Formula & Symmetry & Case & Functional & Remark & Result & expt. \\
\hline
MoSSe & P-6m2 & P-6m2 order with 30% unlike pairs & PET-OMAD-S+D3(BJ) (machine-learned potential) & - & volume 17.4 Å³/atom & - \\
Pb$_8$CdAu & C222, orthorhombic & - & PW91 & doubtful & density of states within about 0.2 eV of the Fermi level 0.460 states/eV per atom & - \\
Ru$_2$CaSrO$_6$ & P4/mmm, tetragonal & external pressure of 4 GPa & GGA-PBEsol & - & spin polarisation near the Fermi level 9.25 % & - \\
SnO$_2$ & P3$_2$21, trigonal & with the lattice vectors of TiO$_2$ & GGA-PBE & - & shear modulus (Hill average) 8.33 GPa; Young's modulus (Hill average) 20.67 GPa; elastic constant C11 20.23 GPa; elastic constant C12 6.58 GPa; elastic constant C13 8.48 GPa & unstrained SnO2 (P42/mnm): shear modulus 101.8 GPa (single crystal, average of measured elastic constants), Young's modulus 236 GPa (298 K) \\
InGaSe2 & - & sheet, -1.5% biaxial strain in its plane & r²SCAN & - & hole mass (harmonic mean over directions) 0.339 m_e; energy relative to the unstrained cell 4.308 meV/atom; mean in-plane stress, positive in tension -1.338 N/m & - \\
CrVP2 & P-3m1 & - & GGA-PBEsol & - & density 5.514 g/cm³; mean distance to the nearest neighbour 2.328 Å; lattice constant a 3.051 Å; lattice constant c 6.157 Å; mean distance from the P site to its 6 nearest neighbours 2.340 Å & - \\
Pb$_3$C$_2$Ge & Imm2, orthorhombic & - & r²SCAN+rVV10 & - & density of states within about 0.2 eV of the Fermi level 0.156 states/eV per atom & - \\
BeBaTe$_2$ & P3m1, trigonal & - & GGA-PBEsol & - & volume 35.1 Å³/atom & - \\
rock-salt InN & Fm-3m & - & GGA-PBE & - & shear modulus (Hill average) 95.22 GPa; Young's modulus (Hill average) 238.2 GPa; energy relative to the wurtzite structure 214.2 meV/atom; Poisson's ratio (Hill average) 0.251; longitudinal speed of sound in a polycrystal 5.909 km/s; transverse speed of sound in a polycrystal 3.408 km/s & - \\
SnGe$_9$ & Imm2, orthorhombic & [100] axis strained uniaxially by +0.75% & CHGNet 0.3.0 (machine-learned potential) & - & volume 25.1 Å³/atom & - \\
TlSe-type InTlS$_2$ & - & - & HSE06@PBE & - & calculated smallest direct gap 1.422 eV & InTlS2 (layered, C2/c): smallest direct gap 2.58 eV (10 K, absorption and reflection spectroscopy) \\
InBiS$_3$ & - & two-dimensional (2D) nanosheet, with the lattice vectors of BiInSe$_3$ & HSE06+D4 & doubtful & ionization potential 6.83 eV & - \\